When MnPtBr6 (R-3) is calculated with HISS, the calculated energy band gap is 2.6 eV.
We ran r2SCAN+D3(BJ) on Sn2O3 (C2/m) (-2% biaxial strain in the (001) plane) and found that its volume is 15 Å^3/atom.
We ran r²SCAN on In5N2PAs2 (R3m) (+2.4% biaxial strain in the (0001) plane) and found that its a-axis length is 4.055 Å, its c lattice constant is 48.61 Å, its density is 5.634 g/cm3, its nearest-neighbor distance averaged over all atoms is 2.379 Å, its minimum first-shell coordination distance d_min of As is 2.566 Å and its longest As–neighbour distance in the first coordination sphere is 2.648 Å.
When AuMgBi (F-43m) (under 3 GPa) is calculated with GGA-PBEsol (remark: without LO-TO splitting), the highest Γ-point phonon frequency is 190 cm-1.
When MgZnGa (F-43m) is calculated with r²SCAN (remark: without LO-TO splitting), the highest Γ-point phonon frequency is 240 cm-1.
We ran GGA-PBEsol on ordered Sr0.25Ca0.75Te0.5S0.5 (Cmmm) (biaxially strained by +0.75% in the (001) plane) and found that its E_strained − E_unstrained is 0.911 meV atom⁻¹ and its direction-averaged in-plane stress σip (positive for tension) is 0.685 GPa.
When TaNb2Mo5 (I4/mmm) is calculated with LDA+SOC (remark: doubtful: it includes the strain energy of another functional's geometry), the formation enthalpy is -0.1 eV per atom.
We ran PET-OMat-S (machine-learned potential) on AlGaNAs (Pmc21) and found that its volume is 16 Å^3/atom.
When Re2Al (I4/mmm) is calculated with BLYP, the average DOS within approximately ±0.2 eV of the Fermi level is 0.504 states/eV per atom.
We ran rSCAN on Y6Si3Te2S (C2/m) (remark: doubtful: it includes the strain energy of another functional's geometry) and found that its formation enthalpy is -1.3 eV per atom.
We ran GGA-PBEsol on wurtzite MgSe (P63mc) (+1.5% biaxial strain in the (11-20) plane) (remark: without LO-TO splitting) and found that its highest Γ-point phonon frequency is 285 cm-1.
We ran r2SCAN+D3(BJ) on ZrTiSnS6 (P3m1) (-2% [11-20] uniaxial strain) and found that its calculated energy band gap is 0.7 eV.
We ran MS1 on Nb3Ru4Cu (I4/mmm) and found that its average DOS within approximately ±0.2 eV of the Fermi level is 0.281 states/eV per atom.
We ran r²SCAN on Rh4NiAu (P4/mmm) and found that its volume is 14 Å^3/atom.
We ran r²SCAN on Li2GaBO4 (I-4) and found that its formation enthalpy is -2.4 eV per atom.
When HfZrGe2As2 (P4mm) is calculated with HSE, the calculated energy band gap is 0.0 eV.
When ordered CaSn0.5Ge0.5Se2 (P2/m) is calculated with GGA-PBEsol, the formation enthalpy is -1.1 eV per atom.
When Ni3Sn (P63/mmc) (-0.8% biaxial strain in the (0001) plane) is calculated with r²SCAN, the calculated energy band gap is 0.0 eV. As measured, unstrained Ni3Sn (P63/mmc) has a band gap of 0 eV (a metal, no gap).
When D019 MoCo3 is calculated with r2SCAN+rVV10, the volume is 11 Å^3/atom. Measurements on it find a volume of 11.69 Å³/atom (diffraction).
When NaAsSe2 (R-3m) is calculated with WC, the calculated energy band gap is 0.7 eV. When NaAsSe2 (Pc) is measured, the band gap is 1.75 eV (powder, optical absorption edge).
We ran r2SCAN+D3(BJ) on SrZrV2O8 (P-3m1) and found that its formation enthalpy is -3.0 eV per atom.
We ran r²SCAN on Mg3AsBr3 (Pm) and found that its density is 2.956 g/cm3, its nearest-neighbor distance averaged over all atoms is 2.549 Å, its a-axis length is 6.892 Å, its b is 4.333 Å, its c lattice constant is 7.291 Å and its lattice parameter β (conventional cell) is 90.13 deg.
We ran TPSS on wurtzite CdSe (P63mc) (-1% biaxial strain in the (10-10) plane) and found that its volume is 29 Å^3/atom. Experimentally, unstrained CdSe (P63mc) has a volume of 28.05 Å³/atom (diffraction).
We ran r²SCAN on ordered Sc0.5In0.25Ga0.25N (P3m1) and found that its volume is 14 Å^3/atom.
When NaCl-type gallium(II) telluride is calculated with OFR2, the volume is 24 Å^3/atom. In experiments on GaTe (C2/m), the volume is 29.94 Å³/atom (diffraction).
When InAl3PSb3 (Pmm2) is calculated with HSE, the volume is 28 Å^3/atom.
When α-aluminum trifluoride (R-3c) is calculated with r2SCAN+D3(BJ)-ATM, the calculated energy band gap is 9.2 eV. When it is measured, the band gap is 11.0 eV (approximate value).
We ran HSE on LiAgCu (P3m1) and found that its calculated energy band gap is 0.0 eV.
When TiTaSb (I4/mmm) (+1.8% shear strain between [001] and [110]) is calculated with r²SCAN, the nearest-neighbor distance averaged over all atoms is 2.813 Å, the minimum first-shell coordination distance d_min of Ta is 2.853 Å and the longest Ta–neighbour distance in the first coordination sphere is 3.032 Å.
We ran HSE12s on ordered Hf0.5Zr0.5S2 (C2/m) (-4.5% [010] uniaxial strain) and found that its calculated Eg (direct) is 1.311 eV.
We ran GW (G0W0@HSE06) on Sr4Zr3PbO12 (Im-3m) (lattice parameters set to Ba4Zr3PbO12 values) and found that its calculated energy band gap is 4.2 eV.
When Ta2BP (P63/mmc) is calculated with GGA-PBEsol, the elastic tensor component C33 is 440.8 GPa, the elastic tensor component C44 is 231.5 GPa, the νH is 0.226, the polycrystalline longitudinal elastic wave velocity vl is 6.055 km/s, the transverse elastic wave velocity in the polycrystal is 3.603 km/s and the θD from the mean sound velocity is 496.0 K.